Computed values

At the DFT-r2SCAN level, tetragonal ScAgC (space group I4mm, No. 107) (spin polarization neglected) shows an enthalpy of formation of -0.37 eV/atom.

At the DFT-r2SCAN level, hexagonal Zr₆MnSb₂ (space group P-62m, No. 189) shows a magnetization M of 0.00 μ_B/atom.

According to DFT-r2SCAN, BaSr3Pt5 (space group Pbcm) has a volume per atom of 25.7 A^3/atom.

According to DFT-r2SCAN, a (301) slab of tetragonal Ta₅Re₂Os₈Al₅ (space group I4/m, No. 87) has a surface energy of 3.46 J/m^2.

According to r²SCAN+U, Ca5MgMn2As2F10 (space group R-3m) has a magnetization M of 0.00 μ_B/atom.

At the r²SCAN+rVV10 level, monoclinic SiTe₄ (space group C2/m, No. 12) (spin polarization neglected) shows an enthalpy of formation of 0.03 eV/atom.

According to DFT-r2SCAN, orthorhombic Y₃B₂ (space group Cmmm, No. 65) (remark: the magnetic order is undecided) has a magnetization M of 0.14 μ_B/atom.

According to DFT-r2SCAN, monoclinic YAg₃PdO₄ (space group C2/m, No. 12) has a mass density of 5.83 g cm⁻³, a ΔE vs. competing phases of 178 meV/atom and a cohesive energy of the solid of 4.30 eV/atom.

According to DFT-r2SCAN, rhombohedral ordered K₀.₅Li₁.₅TiF₆ (space group R-3c, No. 167) has a volume per atom of 15.5 A^3/atom.

At the DFT-r2SCAN level, monoclinic Gd₃RuO₆ (space group P2₁/c, No. 14) shows an incompressibility of 167 GPa.

According to DFT-PBEsol, tetragonal MnRhAl₂ (space group I4/mmm, No. 139) has a magnetization M of 0.00 μ_B/atom.

At the GW (G0W0@HSE06) level, monoclinic Pt₈ReO₄(PO₄)(SO₄)₆ (space group P2, No. 3) shows a calculated band gap of 2.82 eV.

According to DFT-r2SCAN, orthorhombic Y₅B₂ (space group Pmm2, No. 25) (remark: the magnetic order is undecided) has a magnetization M of 0.19 μ_B/atom.

According to DFT-r2SCAN, a (010) slab of monoclinic B₂S₃ (boron sulfide) (space group Cc, No. 9) has an ionization potential of 6.78 eV.

At the DFT-HSE06 level, tetragonal ordered Mg₀.₂₅Zn₀.₇₅S (space group I4/mmm, No. 139) shows a calculated band gap of 0.83 eV. Experiment gives Mg0.25Zn0.75S (alloy, P63mc) a band gap of 3.95 eV (film, 300 K, optical transmission).

At the DFT-r2SCAN level, trigonal Ca₄HfAs₄ (space group P-3, No. 147) shows a mass density of 4.28 g cm⁻³, a ΔE vs. competing phases of 92 meV/atom and a cohesive energy of the solid of 4.18 eV/atom.

According to derived from the RPA on the volume (on r²SCAN's orbitals), orthorhombic CaCo₂AlSi₂ (space group Cmmm, No. 65) has a ρ_RPA of 4.44 g cm⁻³.

According to r²SCAN+rVV10, NdPd3H4 (space group P-4n2) has an enthalpy of formation of -0.45 eV/atom.

According to DFT-r2SCAN, HfMo3O6 (space group R-3) has a calculated direct gap Eg^dir of 0.49 eV.

According to DFT-r2SCAN, Mn2GaAl (space group P4/mmm) has an elastic shear modulus of 75 GPa and a modulus of elasticity in tension of 181 GPa.

At the r²SCAN+U level, triclinic LiFeP₂O₇ (lithium iron(III) pyrophosphate) (space group P-1, No. 2) shows a calculated band gap of 2.49 eV. In the lab, LiFeP2O7 (P21) shows an optical gap of 2.58 eV (single crystal, absorption edge in optical transmission).

According to r²SCAN+U, double perovskite Sr₂FeOsO₆ has an incompressibility of 176 GPa.

According to DFT-r2SCAN, hexagonal TaMo₂C₂ (space group P6₃cm, No. 185) has a mass density of 11.04 g cm⁻³, a ΔE vs. competing phases of 25 meV/atom, a cohesive energy of the solid of 7.22 eV/atom and a DOS(EF) of 0.47 per eV per atom.

At the r²SCAN+rVV10 level, HfSe(P2Se6) (space group P1) shows a volume per atom of 27.5 A^3/atom.

At the DFT-r2SCAN level, orthorhombic Mn₂FeAs (space group Pmmm, No. 47) shows a magnetization M of 0.58 μ_B/atom.

According to r²SCAN+U, NiIn2GeO6 (space group P-3c1) has a mass density of 5.85 g cm⁻³ and a ΔE vs. competing phases of 245 meV/atom.

According to DFT-r2SCAN, the (112) surface of LiLu(NO3)4 (space group I-4) has a surface energy of 0.06 J/m^2.

At the DFT-r2SCAN level, tetragonal Sc₂WO₅ (space group P4₂/m, No. 84) shows a mass density of 6.30 g cm⁻³, a ΔE vs. competing phases of 109 meV/atom and a cohesive energy of the solid of 6.88 eV/atom.

At the DFT-r2SCAN level, Ag3GaSiO5 (space group Pna21) shows a magnetization M of 0.00 μ_B/atom.

According to PBEsol+DMFT at 600 K with a fixed double counting, tetragonal LuScCr₄Si₄ (space group P4/mmm, No. 123) (double counting: fixed, bands: pbesol, kelvin: 600) has a magnetic-ion PDOS normalized to the total DOS at the poorer DMFT gap edge (0 when the gap is absent or determined by a wide band) of 0.00 %.

According to DFT-r2SCAN, triclinic Sr₂LaScO₅ (space group P1, No. 1) has a magnetization M of 0.00 μ_B/atom.

According to r²SCAN+U, rhombohedral BaFe₄O₄(AsO₄)₂ (space group R3m, No. 160) has a volume per atom of 13.0 A^3/atom.